Simulation summary

[DFT-PBE] Sr2ZrRuO6 [P4/mmm, No. 123], at a pressure of 2 GPa (remark: doubtful): spin polarization near EF = -49.80 %
[DFT-PBE] L12 PtNi3 [Pm-3m, No. 221]: spin polarization near EF = -70.59 %, maximum local spin moment = 0.729 μB, direction-averaged Drude plasma frequency = 6.428 eV, ρ × λ (directional average) = 4.950 10⁻¹⁶ Ω m²
[DFT (r2SCAN)] Ba2RuNbO6 [P4/mmm], +2.4% biaxial strain in the (110) plane (remark: doubtful): spin polarization near EF = -67.49 %, maximum local spin moment = 0.932 μB
[DFT (LDA)] Fe2CoPd3Ni2 [Pmmm, No. 47]: spin polarization near EF = -54.62 %, maximum local spin moment = 2.853 μB
[PW91] MnFePt6 [Fm-3m]: spin polarization near EF = -9.18 %, maximum local spin moment = 3.685 μB
[DFT-PBEsol] Fe3GaO [Pm-3m, No. 221]: spin polarization near EF = -59.26 %, maximum local spin moment = 1.795 μB
[DFT-PBEsol] CrTaNb2N4 [R-3m, No. 166]: spin polarization near EF = 6.28 %
[DFT-PBEsol] Sr2TiRuO6 [P4/mmm, No. 123] (remark: doubtful): spin polarization near EF = 3.62 %
[DFT (r2SCAN)] Mg4CuO5 [I4/m, No. 87] (remark: doubtful): spin polarization near EF = -100 %
[DFT-PBE] A-site-ordered perovskite CaCu3V4O12 (remark: doubtful): spin polarization near EF = 27.92 %
[DFT-PBEsol] WTi3O8 [C2/m, No. 12], under biaxial strain of +1% in the (001) plane (remark: doubtful: the run may have ended in a false, metastable or unconverged electronic or spin state): spin polarization near EF = 11.51 %, maximum local spin moment = 0.144 μB
[DFT (LDA)] brucite-type H2CoO2, under biaxial strain of -1.5% in the (0001) plane: spin polarization near EF = -99.94 %, maximum local spin moment = 2.551 μB
[DFT-PBE] MoCo2 [Fd-3m] (remark: doubtful): spin polarization near EF = -38.85 %, maximum local spin moment = 0.864 μB
[DFT-PBE] Ni8CN [P4/mmm, No. 123], ferromagnetic (100) planes stacked antiferromagnetically (remark: doubtful): spin polarization near EF = -40.36 %
[SCAN] SrInVO4 [I4mm], at 7.5 GPa: spin polarization near EF = 41.27 %, maximum local spin moment = 1.268 μB
[DFT-PBE] MnPtSb [F-43m] (remark: doubtful): spin polarization near EF = 65.65 %
[DFT-PBE] CdCo2O3 [I-4m2] (remark: not the ground state): spin polarization near EF = -83.14 %, maximum local spin moment = 2.526 μB
[DFT-PBE] CaIrO3 [Cmcm, No. 63], under biaxial strain of -0.5% in the (001) plane: spin polarization near EF = -23.83 %, maximum local spin moment = 0.348 μB, strain energy Es = 0.686 meV atom⁻¹, mean in-plane stress σ∥ (positive = tensile) = -1.687 GPa
[DFT-PBE] LiLaRu2O6 [P4/mmm, No. 123], at a pressure of 5 GPa (remark: doubtful): spin polarization near EF = 10.54 %, maximum local spin moment = 0.326 μB
[DFT-PBE] Fe2Pt3 [I4/mmm], on the lattice of Fe2Ni3 (remark: doubtful): spin polarization near EF = 18.83 %
[DFT-PBE] Ca2TiVO6 [P4/mmm, No. 123]: spin polarization near EF = 44.30 %
[DFT-PBEsol] WNb2VO8 [Pm]: spin polarization near EF = 20.77 %, maximum local spin moment = 1.204 μB
[LAK] TeMoN2Br2 [P-6m2]: spin polarization near EF = 2.48 %
[DFT (LDA)] awaruite (Ni3Fe), uniaxial strain ε = +0.5% along [001]: spin polarization near EF = -61.97 %, maximum local spin moment = 2.708 μB, strain energy Es = 0.155 meV atom⁻¹, stress along the uniaxial loading direction (positive for tension) = 1.051 GPa [expt.: unstrained Ni3Fe (Pm-3m): ordered moment 2.97 μB (for Fe, neutron diffraction)]
[DFT-PBE] L12 CoPd3, cell parameters taken from Pd3Ir: spin polarization near EF = -69.92 %, Hill shear modulus = 54.98 GPa, E_VRH = 145.6 GPa, single-crystal elastic constant C11 = 181.5 GPa, single-crystal elastic constant C12 = 116.4 GPa, single-crystal elastic constant C44 = 78.07 GPa
[DFT-PBE] YTi4Cu3O12 [Im-3, No. 204], uniaxial strain ε = +0.8% along [111] (remark: doubtful: the average over energy may be far from the value at the Fermi level itself, and can even change the other way): spin polarization near EF = -74.04 %
[DFT-PBEsol] Fe2PtNi [R3m, No. 160] (remark: doubtful): spin polarization near EF = -65.43 %
[DFT-PBEsol] Cu2ZnSnO4 [P-3m1, No. 164], under biaxial strain of -2.4% in the (0001) plane: spin polarization near EF = -41.53 %, maximum local spin moment = 0.175 μB, strain energy Es = 7.106 meV atom⁻¹, mean in-plane stress σ∥ (positive = tensile) = -3.498 GPa
[DFT-PBE] ZrFeAuIn [P4mm, No. 99] (remark: doubtful): spin polarization near EF = -14.12 %
[DFT-PBEsol] Ba3Ru2O7 [I4/mmm, No. 139], uniaxial strain ε = -1% along [001]: spin polarization near EF = -12.13 %, strain energy Es = 0.296 meV atom⁻¹, stress along the uniaxial loading direction (positive for tension) = -0.642 GPa
[DFT-PBEsol] Mn3Co6Ga2Sn [P-3m1, No. 164] (remark: doubtful: the average over energy may be far from the value at the Fermi level itself, and can even change the other way): spin polarization near EF = 55.42 %
[WC] TaVNb2S8, sheet, in-plane εxx = εyy = -2.4% (remark: doubtful): spin polarization near EF = 20.18 %